Computed values

At the r2SCAN+rVV10 level, wz-GaN with a cation-site In concentration of 8.33% ((0001)-oriented film at +3% biaxial strain, single Ga44In4N48 special quasirandom structure) shows a cell volume divided by the number of cation sites of 24.26 Å^3, an axial ratio c/a of 1.555, a mean dimensionless internal parameter, u of 0.3845 and an average in-plane normal stress, (σ_1 + σ_2)/2, tension positive of 11.5 GPa.
At the r2SCAN-D4//ωB97X-D3(BJ) level, the gas-phase dissociation SnFBr → SnBr + F (remark: not checked against measurements) shows a BDE(0 K) of 5.07 eV.
According to r2SCAN + Landauer transport, Σ3 (111)[1-10] symmetric tilt grain boundary of CsCl-structured RuAl with N in interstitial sites (solute coverage 1.62 atoms/nm²) (remark: this method missed its lab check on pure metals' clean boundaries; the solute hardly binds there; the solute's site lies off the boundary plane; may not be converged) has a solute-induced increase in specific grain boundary resistance of -0.18 fΩ m², a RA product of 1.33 fΩ m², a mean probability of electron backscattering at the interface of 64.8 % and an areal Landauer conductance of 0.4885 ×10¹⁵ S/m².
At the r2SCAN+rVV10 level, a slab of Si0.5Ge0.5(100)-(2×1) with each dimer atom's dangling bond saturated by one H and a further 19.6 O atoms adsorbed per nm² (1.23 nm² supercell) (remark: a rebuilt layer, which a real surface needn't reach; one random arrangement of the alloy; this method missed its lab check on level shifts) shows a highest occupied state of the slab's upper half relative to the vacuum level of -5.16 eV and a LUMO level of the upper half of the slab relative to vacuum of -3.69 eV.
At the DFT-PBEsol level, orthorhombic CaZn2 in Imma (relaxed using the r2SCAN functional, a the shortest axis and c the longest) shows a Sharvin conductance per unit area through the (001) plane of 0.512 ×10¹⁵ S/m², a Sharvin conductance per unit area through the (100) plane of 0.545 ×10¹⁵ S/m², a Sharvin conductance per unit area through the (010) plane of 0.494 ×10¹⁵ S/m², a Sharvin conductance per unit area through the (110) plane of 0.526 ×10¹⁵ S/m², a Sharvin conductance per unit area through the (101) plane of 0.534 ×10¹⁵ S/m² and a Sharvin conductance per unit area through the (011) plane of 0.502 ×10¹⁵ S/m².
According to ωB97M-V//PBE0-D3(BJ), gaseous Mn(EtCp)2 (remark: a ground state's spin is unsure) has an energy of the sextet relative to the doublet of 9 kJ/mol.
At the optB88-vdW//rev-vdW-DF2 level, the reaction cyclo[C(CCH)CHCHCHCHCH]* → cyclo[C(CCH)CCHCHCHCH]* + H* on Mo(110) precovered with 10.7 O per nm² (supercell area of 1.12 nm²) (remark: the same calculation in rev-vdW-DF2 missed its lab check on clean surfaces' barriers; the layer rearranges into a higher form than its reference, and a lower one may exist; the layer rearranges into a lower form than its reference; the layer has a lower arrangement that the search missed) shows a reverse E_a relative to isolated adsorbed products of 1.05 eV.
At the DFT-r2SCAN level, non-crystalline In–Ga–Zn oxide with [In]:[Ga]:[Zn] = 4:1:1 (defect-free) (remark: such values missed their lab check; a learned potential made the glass) shows a mean size of the quadrupole coupling C_Q of ⁶⁷Zn (highest of 4 quenched samples) of 30.5 MHz, a scatter (1σ) of the mean size of the quadrupole coupling C_Q of ⁶⁷Zn (over 4 quenched samples) of 4.3 MHz, a mean size of the quadrupole coupling C_Q of ⁷¹Ga (mean over 4 quenched samples) of 15.8 MHz, a mean size of the quadrupole coupling C_Q of ⁷¹Ga (lowest of 4 quenched samples) of 13.6 MHz, a mean size of the quadrupole coupling C_Q of ⁷¹Ga (highest of 4 quenched samples) of 17.5 MHz and a scatter (1σ) of the mean size of the quadrupole coupling C_Q of ⁷¹Ga (over 4 quenched samples) of 1.6 MHz.
At the DD-r2SCAN level, substitutional iridium on the silicon site (Ir_Si) in beta-Si3N4 (net spin moment: 0 μB for charge -3, 1 μB for charge -4) (remark: a lower electronic state was found; an unsure charge correction; such values missed their lab check) shows an E_em for electron capture at q = -3 (vertical, if radiative) of 0.79 eV, a vertical photoionisation energy for electron release from charge state -4 of 3.25 eV, a vertical emission energy for radiative hole capture at charge state -4 of 3.70 eV and a vertical photoionisation energy for hole release from charge state -3 of 6.16 eV.
At the PBEsol ΔSCF on HSE06 geometries level, an O atom (bonded to 1 Si at 1.64 Å and 2 Hf at 2.15 to 2.19 Å; 2.4 Å from the defect's centre; 0.2 Å into the amorphous SiO2 from the interface) at an O vacancy (charge -1; spin moment 1 μB; 0.5 Å into the monoclinic HfO2 from the interface) in a stack of monoclinic HfO2(001)/amorphous SiO2 stack (remark: atoms' shifts narrowly missed their lab check; one small model of the interface) shows an initial-state O 1s binding energy shift relative to the same atom in the defect-free structure of -0.32 eV and a core-hole screening contribution to the O 1s shift with respect to the same atom in the absence of the defect of -0.12 eV.
According to DFT-HSE06, substitutional copper on the silicon site (Cu_Si) in low quartz (SiO2) (net spin moment: 4 μB for charge +1, 3 μB for charge 0) (remark: the same atoms are lower as another defect) has a configuration-coordinate difference ΔQ between the q = +1 and q = 0 equilibrium geometries of 3.65 amu^½ Å and a largest atom displacement on changing charge state, +1/0 of 0.28 Å.
At the DFT-PBEsol level, orthorhombic LaPd in Cmcm shows a lattice constant a of 3.9194 Å, a unit-cell edge length b of 10.9363 Å and a lattice parameter c of 4.5794 Å. When it is measured, a = 3.947, b = 11.036, c = 4.663 Å (Guinier powder diffraction, on the paper's own axes).
According to ωB97M-V//ωB97X-D3(BJ), gaseous RhF⁻ (quartet, anion of: rhodium monofluoride) (remark: the doublet is spin-contaminated, so the true gap may differ much; a ground state's spin is unsure) has an electronic energy of the doublet relative to the quartet of -0.05 eV.
According to harmonic transition-state theory on rev-vdW-DF2, *AlH3F → *AlH3 + *F over Ru(0001) (remark: this method missed its lab check on barriers) has a log10 k_fwd (s⁻¹) at 200 °C of -8.3, a log10 k_fwd (s⁻¹) at 300 °C of -4.5, a log10 k_fwd (s⁻¹) at 400 °C of -1.9 and a log10 of the reverse rate constant in s⁻¹ at 300 °C, per site at unit coverages of 11.5.
According to r2SCAN+rVV10, one Ne atom in amorphous Si4O5N2 (remark: not checked against measurements; a learned potential made the glass) has a solution energy E_sol at the lowest-energy site (gas-phase reference, negative = bound, median over 5 simulation cells) of -0.16 eV and an E_sol + ΔZPE (lowest-energy site, free-gas reference, negative if bound, median of 5 cells) of -0.15 eV.
According to LAK on r2SCAN geometries, an O atom (bonded to 1 In and 3 Zn; 2.87 Å from the defect) at interstitial H (charge -1; as a hydroxyl; nearest metals In at 2.2 Å, Zn at 2.4 Å, Zn at 2.5 Å, In at 2.5 Å and In at 2.9 Å) in non-crystalline In–Ga–Zn oxide with [In]:[Ga]:[Zn] = 5:1:6 (remark: such values missed their lab check; a learned potential made the glass; metals trap two of the electrons, and in HSE06 such forms are almost never as stable as charge +1; includes a lasting rearrangement of the glass) has an oxygen-17 quadrupolar coupling C_Q of 2.28 MHz.
According to r2SCAN+rVV10, NH2 on the hydroxylated (001) facet of anatase-phase TiO2 carrying 4.7 terminal OH groups per nm² (coverage 0.78 × 10¹⁴ cm⁻², molecular state) (remark: not checked against measurements; the real surface's reconstruction is left out) has an adsorption energy (negative if bound) of -0.69 eV.
According to LAK, hexagonal La3HfBi5 in P63/mcm (after r2SCAN structural relaxation) (remark: without dispersion, so weakly bound layers or chains may lie too far apart) has an average carrier speed at the Fermi level of 7.62 ×10⁵ m/s.
According to optB88-vdW//rev-vdW-DF2, SiH3OCH3* dissociation to CH3O* + SiH3* on TaSi2(10-12)-Si (remark: not checked against measurements) has a ΔE_r (each adsorbed species calculated separately) of -0.43 eV.
At the DFT-HSE06 level, copper hopping between interstitial positions in rutile SnO2 (path: the lowest for long-range travel along one line, charge +2) (remark: the supercell may bias an open shell's anisotropy; not checked against measurements) shows a strain derivative of the migration barrier for biaxial strain in the (001) plane (tensile positive) of -22 meV/% and a strain sensitivity of the diffusion (migration) barrier, ∂E_m/∂ε, uniaxial stress along [100], tension positive of -5 meV/%.
According to optB88-vdW//PBE0-D3(BJ), the gas-phase reaction NbH3Cp2 → NbHCp2 + H2 (remark: not checked against measurements) has a reaction enthalpy at 298 K of 95.3 kJ/mol.
According to TASK on r2SCAN geometries, the (111) extrinsic stacking fault in cubic Ge in Fd-3m (repeat distance 52 Å) (remark: not checked against measurements) has a calculated band gap reduction of 0.086 eV, a valence-band offset relative to the perfect crystal (positive when the edge is higher) of 0.033 eV and a conduction band offset relative to the perfect crystal (positive upward) of -0.053 eV.
According to LAK on r2SCAN geometries, a Zn atom (bonded to 4 O at 1.93 to 2.05 Å) (the 2nd highest in coupling of 3 such) in In-Zn-O in the amorphous phase (In:Zn at. ratio 1:5) (quenched sample no. 2, free of defects) (remark: such values missed their lab check; a learned potential made the glass) has a ⁶⁷Zn NQCC (C_Q) of 19.9 MHz.
According to r2SCAN with HSE06 band edges + a polaron self-interaction correction, Ta on Zr's site in monoclinic ZrO2 in P21/c (remark: such peaks were too low in GaN; this method missed its lab check on levels) has a luminescence band maximum for radiative capture of a hole by the defect with charge 0 of 3.59 eV.
According to scalar-relativistic r2SCAN, an isolated pair of neutral Ga and Ta atoms (lowest electronic state found, spin-unrestricted) has an excess of α over β electrons at an interatomic distance of 0.35 Å of 2, an excess of α over β electrons at an interatomic distance of 0.4 Å of 0.00, an excess of α over β electrons at an interatomic distance of 0.45 Å of 0.00, an excess of α over β electrons at an interatomic distance of 0.5 Å of 0.00, an excess of α over β electrons at an interatomic distance of 0.6 Å of 2 and an excess of α over β electrons at an interatomic distance of 0.7 Å of 2.
According to PBEsol on r2SCAN+rVV10 geometries, aluminum substituted on the hafnium site at the 180° domain wall on (110) in ferroelectric Pca2_1 HfO2 (with the tetragonal pattern reversed and the polar layers in register, charge -1, defect at (0, 0, 0) of the non-polar parent's cell, one defect per 73 Å² of wall, wall moving with oxygen crossing the cation plane) (remark: not checked against measurements; depends on the cell's width; a lower path may be missing; uncorrected for its images' field, which can attract the wall) has an energy barrier for the domain wall to step through the defect in the easier direction of 0.260 eV, a barrier to the wall stepping through the defect in the less favourable direction of 0.403 eV, an overall energy barrier for the domain wall to pass the defect, easier direction of 0.403 eV and a largest overall uphill energy for the domain wall to get past the defect, harder of the two directions of 0.447 eV.
According to RPBE//rev-vdW-DF2, Mo(CH3NCH2)(N(CH3)2)3 adsorbed on Mo/N-terminated β-Mo2N(001) (remark: the same calculation in rev-vdW-DF2 missed its lab check) has a formation energy w.r.t. Mo(s) + CH4(g) + NH3(g) + H2(g) of 10.52 eV.
According to RPBE + transition-state theory with r2SCAN vibrations, Al on Cu's site paired with one Cu vacancy in Cu3Al in Pmmn (with the a axis shorter than b) (remark: the same calculation in r2SCAN missed its lab check on diffusion in compounds; a lower path may exist) has a base-10 logarithm of the a-axis defect diffusivity in cm²/s at 300 °C of -9.2.
According to DFT-HSE06, Ba-doped tetragonal (P42/nmc) HfO2 with Ba on 9.38% of cation sites and compensating vacancies on 4.69% of O sites (relaxed lattice parameters and positions (zero stress), one Hf29Ba3O61 SQS, no configurational averaging) (remark: not checked against measurements; the tetragonal cell is distorted, and is tetragonal only on average) has a calculated energy band gap (counting any defect levels) of 5.8 eV.
According to r2SCAN+rVV10, a C atom (bonded to N and 2 C) of intact adsorbed aniline on bare cubic TaN(100), distorted (coverage 0.65 per nm²) (remark: the thin slab distorts; the surface is metastable, as it has a lower form) has a d_C-N of 1.35 Å, a shortest C–C bond length of 1.43 Å, a max. C-C bond distance of 1.44 Å and a vertical distance above the highest heavy atom of the adsorbate-free surface of 2.0 Å.
According to DFT-r2SCAN, an O atom (bonded to 2 In and 1 Ga; 3.13 Å from the defect) at interstitial H (charge -1; as a hydroxyl; nearest metals In at 2.6 Å, Ga at 2.8 Å, Ga at 2.8 Å, In at 2.9 Å and Ga at 3.0 Å) in In-Ga-O in the amorphous phase (In:Ga at. ratio 3:1) (remark: not checked against measurements; a learned potential made the glass; it may ionize in a larger cell; metals trap two of the electrons, and in HSE06 such forms are almost never as stable as charge +1; without the cell's charged background, about 0.2 eV higher per unit of positive charge; with the core hole its sign may differ) has an initial-state oxygen 1s core-electron binding energy minus its mean value in the film without defects of -0.19 eV and an O 1s binding energy shift in the initial-state approximation, relative to the same atom without the defect of -0.29 eV.
At the rev-vdW-DF2 on r2SCAN+rVV10 geometries level, the reaction Se-Se + HF → Se-F + H-Se of one molecule with one Se-Se bond in amorphous GeSe2 (at one 2.36 Å bond picked as typical, with the attacked Se bonded to 1 Se and 1 Ge, and the leaving Se to 1 Ge and 1 Se at an angle of 98° to the bond) (remark: not checked against measurements; a learned potential made the glass) shows a pre-reactive complex energy relative to the separated reactants (free molecule and empty glass) of -0.35 eV.